DFT results

Q: What does HISS give for tetragonal Sc₂CuO₄ (space group P4/ncc) (remark: not the ground state)?
A: The magnetization M is 0.1 μ_B/atom.

Q: What does r²SCAN give for orthorhombic HfAgNiCu (space group Pmmm) (same cell size and shape as HfRhNiCu)?
A: The magnetization M is 0.0 μ_B/atom.

Task: estimate the BEEF-vdW result for VTe2 (space group P-3m1).
Answer: magnetization M 0.4 μ_B/atom

Task: estimate the r²SCAN result for rhombohedral NiGaF₆ (space group R3̄).
Answer: magnetization M 0.4 μ_B/atom

Task: estimate the WC result for trigonal TiCoS₂ (space group P3̄1m).
Answer: magnetization M 0.6 μ_B/atom

Task: estimate the r²SCAN result for tetragonal HfV₂N (space group P4/nmm) (same cell size and shape as HfTa₂N) (remark: doubtful).
Answer: magnetization M 0.2 μ_B/atom

Task: estimate the GGA-PBEsol result for monoclinic MgRuO₄Cl (space group C2/m).
Answer: magnetization M 0.1 μ_B/atom

Task: estimate the r²SCAN+SOC result for ZrV2S3Se3 (space group P3m1).
Answer: magnetization M 0.2 μ_B/atom

In the lab, MnAlGe (P4/nmm) shows a net moment of 0.567 μB/atom (extrapolated to 0 K, by magnetisation measurements, on a single crystal).
Task: estimate the PBEsol+SOC result for Cu2Sb-type MnAlGe (space group P4/nmm) (-1% uniaxial strain along [001]).
Answer: magnetization M 0.7 μ_B/atom

In the lab, unstrained Ni3Fe (Pm-3m) shows a saturation moment per atom of 1.183 μB (magnetic induction).
Q: What does DFT-LDA give for L12 Ni₃Fe (-1% [110] uniaxial strain)?
A: The magnetization M is 1.1 μ_B/atom.

Task: estimate the HSEsol result for monoclinic Co₄AgRuAl₄ (space group P2/m).
Answer: magnetization M 0.8 μ_B/atom

Task: estimate the rev-vdW-DF2 result for monoclinic La₃FeNiAu₂ (space group Cm) (remark: not the ground state).
Answer: magnetization M 0.2 μ_B/atom

Task: estimate the HSEsol result for orthorhombic MnCd₃O₄ (space group Pmmm) (remark: not the ground state).
Answer: magnetization M 0.6 μ_B/atom

When Mn3ZnC (Pm-3m) is measured, the saturation moment per atom is 0.942 μB (cubic perovskite, ferromagnetic cubic phase, extrapolated from 231 K).
Task: estimate the WC result for Mn3ZnC (space group Pm-3m).
Answer: magnetization M 1.4 μ_B/atom

Q: What does DFT-LDA give for orthorhombic Sr₂IrRuFe₂Ge₄ (space group C222)?
A: The magnetization M is 0.2 μ_B/atom.

Task: estimate the HSE result for monoclinic InGaAlVAs₄ (space group Pm) (+0.8% [100] uniaxial strain).
Answer: magnetization M 0.2 μ_B/atom